Computed values

B1 CaS, at 6 GPa / PBE+D3(BJ) / cell volume per atom 20.6 Å3/atom [experiment: CaS (Fm-3m) at ambient pressure: volume 23.03 Å³/atom (diffraction)]
Ti2TaNbB8 in Pmmm, +3% biaxial strain in the (100) plane / PET-OMat-S (machine-learned potential) / cell volume per atom 9.4 Å3/atom
RbKS3 in Cmc21, no. 36, -3% uniaxial strain along [001] / LDA / cell volume per atom 25.2 Å3/atom
Ge2Bi2SeTe4 in Cm / PET-MAD-S 1.6 (machine-learned potential) / cell volume per atom 32.7 Å3/atom
Mg2HgZnO4 in P4mm, no. 99, P4mm order with 57% unlike pairs / MACE-MPA-0 (machine-learned potential) / cell volume per atom 11.9 Å3/atom
ordered InSb0.25As0.75 in P-43m, no. 215, +1% biaxial strain in the (001) plane / GFN1-xTB (tight binding) / cell volume per atom 29.9 Å3/atom
GaAlPSb in Pmm2, no. 25 / SevenNet-0 (machine-learned potential) / cell volume per atom 24.9 Å3/atom
HfZrTi2Si8 in Cm, no. 8, at 4 GPa / PET-MAD-S 1.6 (machine-learned potential) / cell volume per atom 14.8 Å3/atom
In3P2Sb in I-4m2, no. 119, at 4.5 GPa / PBE+D4 / cell volume per atom 26.8 Å3/atom
SnGeSb4Se8 in Cm, no. 8, +3% biaxial strain in the (010) plane / PBEsol / cell volume per atom 28.4 Å3/atom
face-centered cubic Au / MACE-MPA-0 (machine-learned potential) / cell volume per atom 18.1 Å3/atom [experiment: volume 16.96 Å³/atom (diffraction)]
PtPdSi2 in Pmc21, no. 26, +2% biaxial strain in the (001) plane / PET-OMat-S (machine-learned potential) / cell volume per atom 15.5 Å3/atom
ThCo2Ge2 in P4/nmm, no. 129, spins ferromagnetic / PBEsol / cell volume per atom 16.0 Å3/atom
Ti2W2RuCu3 in I4mm, no. 107 / PBE / cell volume per atom 14.5 Å3/atom
CoCdSi2As2 in R3m, no. 160 / PBEsol / cell volume per atom 17.4 Å3/atom
CdHgSSe in Pmm2, no. 25 / PBE / cell volume per atom 28.4 Å3/atom
LaScO3 in P21/m, no. 11 / PBEsol / cell volume per atom 15.6 Å3/atom [experiment: LaScO3 (Pnma): volume 13.31 Å³/atom (diffraction)]
LaTiO3 in P3m1 / MACE-MPA-0 (machine-learned potential) / cell volume per atom 13.6 Å3/atom [experiment: LaTiO3 (Pm-3m): volume 12.05 Å³/atom (diffraction)]
Pt3Bi2 in P-3m1 / PET-OMAD-S (machine-learned potential) / cell volume per atom 21.4 Å3/atom
Mg3Cd in Pm-3m / PBEsol / cell volume per atom 21.3 Å3/atom
SrTiO3 in P63/mmc, no. 194, +3.6% biaxial strain in the (0001) plane / PBE / cell volume per atom 13.3 Å3/atom [experiment: unstrained SrTiO3 (Pm-3m): volume 11.91 Å³/atom (diffraction)]
ordered MnSe0.5Te0.5 in C222, no. 21, -2% uniaxial strain along [001] / MACE-MPA-0+D3(BJ) (machine-learned potential) (remark: doubtful) / cell volume per atom 28.0 Å3/atom
PtPb4 in P4/nbm, -0.75% biaxial strain in the (100) plane / PBE / cell volume per atom 28.0 Å3/atom [experiment: unstrained PtPb4 (P4/nbm): volume 26.55 Å³/atom (diffraction)]
cubic perovskite SrSnO3, at 5 GPa / RPBE / cell volume per atom 14.0 Å3/atom [experiment: SrSnO3 (Pnma) at ambient pressure: volume 13.07 Å³/atom (diffraction)]
FePd2PtNi4 in P4mm, no. 99 / EAM (force field) / cell volume per atom 12.3 Å3/atom
ZnTe in F-43m, no. 216 / PBE / cell volume per atom 29.5 Å3/atom [experiment: volume 28.22 Å³/atom (diffraction)]
MnCd in Pm-3m, no. 221 / RPBE (remark: not the ground state) / cell volume per atom 19.0 Å3/atom
Mo3B in Cmcm / PBEsol / cell volume per atom 12.9 Å3/atom
InGaPSb in Cm, no. 8 / rVV10 / cell volume per atom 28.6 Å3/atom
Pb3CdSe4 in R-3m, no. 166 / PBE / cell volume per atom 28.3 Å3/atom
ordered Zr0.6Ti0.4N in I4/mmm, no. 139 / PET-OMat-S (machine-learned potential) / cell volume per atom 11.3 Å3/atom
PdAuSn2 in P-3m1, no. 164, +2% uniaxial strain along [0001] / LAK / cell volume per atom 23.1 Å3/atom